Rb4PbBr6 (R-3c): calculated and measured properties

Lattice constant a
- calculated, DFT-r2SCAN: 13.39 Å
- calculated, DFT-HSE06: 13.53 Å
- measured: 13.329 Å (diffraction)

Lattice constant c
- calculated, DFT-r2SCAN: 16.56 Å
- calculated, DFT-HSE06: 16.68 Å
- measured: 16.478 Å (diffraction)

Volume
- calculated, r2SCAN+rVV10: 37.38 Å³/atom
- measured: 38.41 Å³/atom (diffraction)